Calculated properties

crystal  space group  system  theory  volume [Å³ per atom]  expt.
orthorhombic LiCrSiO$_4$  Pnma, No. 62  -  PBE+U  10.0  -
tetragonal Hf$_2$NbTiO$_8$  P$\bar{4}$2m, No. 111  +0.8% uniaxial strain along [001]  MACE-MPA-0 (machine-learned potential)  10.9  -
InGa3Al2N6  P-4m2  -1.5% biaxial strain in the (110) plane  PET-OMat-S (machine-learned potential)  11.8  -
orthorhombic ordered Mg$_{0.5}$Zn$_{0.5}$O  Pmn2$_1$, No. 31  -  rigid-ion Morse (force field)  11.8  -
rhombohedral AlGaCO  R3m, No. 160  at 20 GPa  r²SCAN  10.6  -
SnSi2O6  C2  +0.5% uniaxial strain along [100]  MACE-MPA-0+D3(BJ) (machine-learned potential)  14.1  -
orthorhombic ordered W$_{0.5}$Mo$_{0.5}$  Cmmm, No. 65  -  GGA-PBEsol  15.5  -
double perovskite Cs$_2$AgSbCl$_6$  Fm$\bar{3}$m, No. 225  -1% uniaxial strain along [001]  PET-OMAD-S (machine-learned potential)  29.4  unstrained Cs2AgSbCl6 (Fm-3m): volume 30.32 Å³/atom (213 K, diffraction)
trigonal InGaAlP$_3$  P3m1, No. 156  P3m1 order with 33% unlike pairs  GFN1-xTB (tight binding)  23.1  -
rock-salt LaS  Fm$\bar{3}$m, No. 225  -  GGA-PBEsol  24.5  volume 24.24 Å³/atom (diffraction)
orthorhombic ordered WTiSi$_{1.5}$Ge$_{0.5}$  Pmm2, No. 25  +1% biaxial strain in the (010) plane  PET-OMat-S (machine-learned potential)  15.2  -
orthorhombic Ti$_3$CN$_2$  Immm, No. 71  -2.4% biaxial strain in the (001) plane  PET-OMAD-S (machine-learned potential)  9.2  -
hexagonal MoReS$_2$Se$_2$  P$\bar{6}$m2, No. 187  -  PBE+D3(BJ)  17.9  -
hexagonal LaCdGe  P$\bar{6}$m2, No. 187  -  GGA-PBEsol  25.5  -
orthorhombic ordered In$_{0.75}$Ga$_{0.25}$P$_{0.25}$As$_{0.75}$  Pmm2, No. 25  -  PET-OMAD-S (machine-learned potential)  26.0  -
monoclinic ordered Si$_{2.5}$Ge$_{0.5}$N$_4$  Pm, No. 6  -3% biaxial strain in the (001) plane  GGA-PBE  10.5  -
rhombohedral Ag$_2$SnWO$_6$  R$\bar{3}$, No. 148  -  r²SCAN  12.1  -
monoclinic ordered Ge$_{0.5}$Si$_{0.5}$O$_2$  Cm, No. 8  -1% biaxial strain in the (100) plane  GGA-PBE  18.9  -
anti-CdI2-type Ti$_2$O  P$\bar{3}$m1, No. 164  at 6 GPa  GGA-PBEsol  11.6  -
orthorhombic TiTa$_2$NbO$_8$  Imm2, No. 44  -  PET-OMat-S (machine-learned potential)  11.8  -
rhombohedral ScInAl$_2$O$_6$  R3, No. 146  -1% biaxial strain in the (11-20) plane  RPBE  10.3  -
trigonal InGa$_4$AlN$_6$  P3m1, No. 156  -  rev-vdW-DF2  12.1  -
GeGa2Se2Te2  R-3m  -  rVV10  25.7  -
trigonal ordered In$_{0.5}$Al$_{0.5}$As$_{0.5}$Sb$_{0.5}$  P3m1, No. 156  -  GGA-PBE  30.0  -
trigonal ordered Mg$_{0.25}$Cd$_{0.5}$Zn$_{0.25}$S  P3m1, No. 156  +1% biaxial strain in the (0001) plane  PET-OMAD-S (machine-learned potential)  23.0  -
rhombohedral ordered MgCuS$_{1.25}$Se$_{0.75}$  R3m, No. 160  -  GGA-PBEsol  20.7  -
monoclinic AgCu$_4$Al$_5$  C2/m, No. 12  +1.2% uniaxial strain along [010]  PET-OMat-S (machine-learned potential)  14.8  -
In4AlP5  R3m  -2.4% biaxial strain in the (10-10) plane  GGA-PBE  24.5  -
orthorhombic CoPd$_3$Ni$_2$  Amm2, No. 38  +3% biaxial strain in the (001) plane  GGA-PBE  13.8  -
Li2CaGeO4  I-42m  -1% biaxial strain in the (001) plane  SevenNet-l3i5 (machine-learned potential)  11.3  unstrained Li2CaGeO4 (I-42m): volume 10.89 Å³/atom (diffraction)
rhombohedral ordered RuGe$_{0.25}$Si$_{0.75}$  R3, No. 146  -  PET-OMat-S (machine-learned potential)  13.6  -
InBP2  R3m  -2.4% biaxial strain in the (0001) plane  PET-MAD-S 1.6 (machine-learned potential)  17.5  -